Computed values

When the Nb-Ni compound Nb5Ni (P4/mmm, No. 123) is calculated with TASK, the DOS within ~0.2 eV of E_F is 1.091 states/eV per atom.

We ran PBEsol+DMFT on the Ir-Mn-Al compound IrMn2Al3 (P4/mmm, No. 123) and found that its largest paramagnetic-state d-shell local moment at long times is 1.792 Bohr magnetons, its largest instantaneous d-electron local moment is 2.478 Bohr magnetons and its effective mass enhancement is 3.644.

We ran PET-OMat-S (machine-learned potential) on Nb2CoNi2Si4 (P3m1) and found that its formation energy is -0.21 eV/atom.

When BaSrCuP2 (Cmc21) is calculated with LDA (remark: doubtful: it relaxed to a cell whose proportions differ from the given one's by over 8%), the DOS within ~0.2 eV of E_F is 0.601 states/eV per atom.

We ran PET-OMat-S (machine-learned potential) on the Hf-Ru-Sn compound HfRu6Sn (P4/mmm, No. 123) (remark: without LO-TO splitting) and found that its top zone-centre optical mode is 206 cm^-1.

When HfSc2PdCu2Zn3 (Amm2, No. 38) is calculated with TM, the DOS within ~0.2 eV of E_F is 0.755 states/eV per atom.

We ran r²SCAN+rVV10 on AlGeSb (P-3m1, No. 164) and found that its DOS within ~0.2 eV of E_F is 0.061 states/eV per atom.

When Pb3P2Se6 (P-3, No. 147) is calculated with r2SCAN, the hole eff. mass (directional harmonic avg.) is 0.323 m0.

We ran HSE06+D3 on C7H4BrNS (P21, No. 4) (remark: doubtful) and found that its hole eff. mass (directional harmonic avg.) is 4.774 m0.

We ran r²SCAN+D3(BJ) on Hf3Br2Cl4 (P3m1) and found that its calculated minimum direct energy gap is 1.689 eV.

We ran optPBE-vdW on the calcium bismuth fluoride CaBiF6 (P-3, No. 147) and found that its DOS within ~0.4 eV of E_F is 0.857 states/eV per atom.

We ran HSE06 on BaLuCuFeO5 (P4mm) (remark: not the ground state) and found that its magnetic moment per atom is 0.56 μB/atom.

We ran r2SCAN on ordered Sr0.5Ca0.5LaAgS3 (Pm, No. 6) and found that its formation energy is -1.87 eV/atom.

We ran r2SCAN on AgInTeS (I212121, No. 24) and found that its volume per atom is 28.9 A^3/atom.

When ordered CrTeCl0.5I0.5 (Pmm2, No. 25) (at the lattice parameters of Cr2Se2ClI) is calculated with rev-vdW-DF2, the ⟨d_NN⟩ is 2.523 angstrom and the mean distance between the tellurium site and the 4 closest atoms is 2.640 angstrom.

We ran r²SCAN+rVV10 on V2MnS4Se2 (P3m1, No. 156) and found that its DOS within ~0.2 eV of E_F is 0.347 states/eV per atom, its spin polarization near E_F is 0.07 % and its largest local spin magnetic moment μ_spin is 3.267 Bohr magnetons.

We ran MACE-MPA-0 (machine-learned potential) on CoCu5 (P4/mmm) and found that its volume per atom is 11.9 A^3/atom.

When AgCN (R3m, No. 160) (-1% equibiaxial strain in (11-20)) is calculated with GLLB-SC, the hole eff. mass (directional harmonic avg.) is 1.794 m0.

When SrAg2SeTe (P3m1, No. 156) (+3% equibiaxial strain in (10-10)) is calculated with DD-PBE0, the calculated minimum direct energy gap is 0.942 eV.

We ran r2SCAN on the Ni-Cu-Sn compound Ni2CuSn (Amm2, No. 38) and found that its volume per atom is 13.0 A^3/atom. In the lab, Ni2CuSn (Fm-3m) shows a volume of 13.05 Å³/atom (diffraction).

We ran PBEsol on the Y-Pd-Mn-Sn compound Y2PdMn3Sn4 (P-4m2, No. 115) (at the lattice parameters of Y2PdMn3Ga4) and found that its DOS within ~0.2 eV of E_F is 1.272 states/eV per atom, its spin polarization near E_F is -50.40 % and its largest local spin magnetic moment μ_spin is 2.864 Bohr magnetons.

We ran PET-OMat-S (machine-learned potential) on the Ru-Co-Al compound Ru5CoAl4 (P4/mmm, No. 123) and found that its lowest Γ-point phonon frequency excluding acoustic modes (imaginary reported as negative) is 82.87 cm^-1.

When Li2HAsS4 (P1, No. 1) (at the lattice parameters of Li2HPS4) is calculated with HSE06, the average electron effective mass is 0.97 m0.

We ran PBEsol on Ag3AuSb4Te4 (P-1) (P-1 order with 50% unlike pairs) and found that its volume per atom is 26.5 A^3/atom.